Simulation summary

Calculations on Sn2Sb2Te5 (space group P-3m1) with hybrid DFT (HSE06) yield a calculated direct band gap of 0.493 eV. With DFT (PBEsol), we obtain for Pd6In2SnSb (space group P-6m2) a calculated bandgap energy of 0.0 eV. Calculations on stannite-type Cu2CdSnSe4 (+6.75% shear strain between [100] and [001]) with AM05 yield a strain energy Es of 9.958 meV/atom and a τ of 1.902 GPa. With r²SCAN+rVV10, we obtain for Mo3PtS4Te4 (space group P2/m) a D(E) averaged from about 0.4 eV below to about 0.4 eV above EF of 0.398 states/eV per atom. Calculations on Pb4Bi4Se5Te5 (space group Pm) (+2.4% biaxial strain in the (001) plane, other dimensions held) with rev-vdW-DF2 yield a calculated bandgap energy of 0.5 eV. Calculations on Al4ZrGeS10 (space group Amm2) (-0.5% biaxial strain in the (100) plane) with MN12-SX yield a calculated bandgap energy of 1.2 eV. Calculations on LaZnAlGaPb (space group P4mm) with PET-OMAD-S (machine-learned potential) (remark: doubtful: it relaxed to a cell whose proportions differ from the given one's by over 8%) yield an average volume per atom of 23 A^3/atom. With DFT-LDA, we obtain for PbLiSeF (space group P4/nmm) a calculated bandgap energy of 1.3 eV. With DFT (PBEsol), we obtain for D03 Fe3Al (+1.5% uniaxial strain along [110]) an average volume per atom of 11 A^3/atom. With PET-OMat-S (machine-learned potential), we obtain for HfRh6Sn (space group P4/mmm) a bulk modulus B of 199 GPa. With SCAN, we obtain for AlBN2 (space group R3m) an average volume per atom of 8 A^3/atom. Calculations on HfWCN (space group P3m1) with DFT (r2SCAN) yield a heat of formation of -0.5 eV atom⁻¹. Calculations on C12H24MnN6O2S4 (space group P2_1/c) (at 2 GPa) with Hartree-Fock yield a calculated bandgap energy of 11.7 eV. Calculations on WMo2Te6 (space group P-6m2) with r²SCAN+rVV10 yield an a-axis length of 3.544 Å, a unit cell dimension c of 22.05 Å, a mass density of 7.903 g/cm³ and an average nearest-neighbor distance ⟨dNN⟩ of 2.724 Å. Calculations on V9Se8 (space group P1) with hybrid DFT (HSE06) yield a calculated bandgap energy of 0.0 eV. With hybrid DFT (HSE06), we obtain for SrSnO3 (space group Imma) (+1% biaxial strain in the (100) plane) a photon energy at which the absorption coefficient reaches 10 μm⁻¹ of 4.761 eV, a reflectance at 589 nm of 9.669 %, a refractive index at 589 nm of 1.903, a k at 589 nm of 0.000, a refractive index at 193 nm of 2.087 and a k at 193 nm of 0.252. With DFT-LDA, we obtain for YNaO2 (space group P63/mmc) a heat of formation of -3.0 eV atom⁻¹. With hybrid DFT (HSE06), we obtain for AgCu3Al3 (space group R3m) an average volume per atom of 14 A^3/atom. With r²SCAN+rVV10, we obtain for C12H12Br2Cl2AuN2 (space group P-1) (+1.2% uniaxial strain along [100]) an average volume per atom of 12 A^3/atom. Calculations on LaSn (space group Cmcm) (+3% shear strain between [100] and [010]) with DFT (r2SCAN) yield a D(E) averaged from about 0.2 eV below to about 0.2 eV above EF of 0.748 states/eV per atom, an average vF of 3.512 10⁵ m/s, a strain energy Es of 2.575 meV/atom and a τ of 0.855 GPa. Calculations on GeP (space group Cmc2_1) (on the lattice of SiP) with rev-vdW-DF2 yield a direction-averaged hole mass mh (harmonic mean) of 0.517 mₑ. With EAM (force field), we obtain for FePtPdCo (space group I-4m2) (remark: without LO-TO splitting) a highest optical phonon frequency at Γ of 255 cm^-1. Calculations on YZr2Au3 (space group P4/mmm) with DFT (PBEsol) yield a reflectance at 589 nm of 55.28 %, a refractive index at 589 nm of 1.476, a k at 589 nm of 2.659, a refractive index at 193 nm of 1.919 and a k at 193 nm of 2.377. With r²SCAN+D3(BJ), we obtain for ordered GaSe0.75S0.25 (space group P6_3mc) (remark: doubtful) a conduction-band effective mass of 0.18 mₑ. With hybrid DFT (HSE06), we obtain for CaRhO6Br (space group P312) an a-axis length of 5.012 Å, a unit cell dimension c of 5.033 Å, a mass density of 4.837 g/cm³, an average nearest-neighbor distance ⟨dNN⟩ of 1.888 Å, a smallest first-neighbour distance of calcium of 2.370 Å and a first-shell Ca bond distance (max.) of 2.370 Å. Calculations on LiFeO2 (space group I4_1/amd) with WC (remark: doubtful: it includes the strain energy of another functional's geometry) yield a heat of formation of -1.5 eV atom⁻¹. Experimentally, LiFeO2 (alloy, Fm-3m) has a formation enthalpy of -750.7 kJ/mol (solution calorimetry). Calculations on Nb3CoNi2Si3 (space group P3m1) (-0.5% biaxial strain in the (0001) plane) with v2-sregTM (remark: doubtful: the average over energy may be far from the value at the Fermi level itself, and can even change the other way) yield a D(E) averaged from about 0.2 eV below to about 0.2 eV above EF of 0.525 states/eV per atom. Calculations on ordered Sr6AgAl0.5In0.5 (space group Cmmm) with DFT (PBEsol) yield a heat of formation of -0.1 eV atom⁻¹. With DFT (r2SCAN), we obtain for Al8N7As (space group Fmm2) (remark: doubtful) a direction-averaged hole mass mh (harmonic mean) of 0.672 mₑ. With GW (G₀W₀@r²SCAN), we obtain for Pb3Y2MoO9 (space group P-3m1) a calculated bandgap energy of 2.9 eV. With PBEsol+SOC, we obtain for MgNi6As4 (space group P-6m2) a D(E) averaged from about 0.4 eV below to about 0.4 eV above EF of 0.564 states/eV per atom. Calculations on Sc2BiSe (space group Pmmn) with hybrid DFT (HSE06) yield a lowest zone-center optical phonon frequency (negative if imaginary) of 39.94 cm^-1.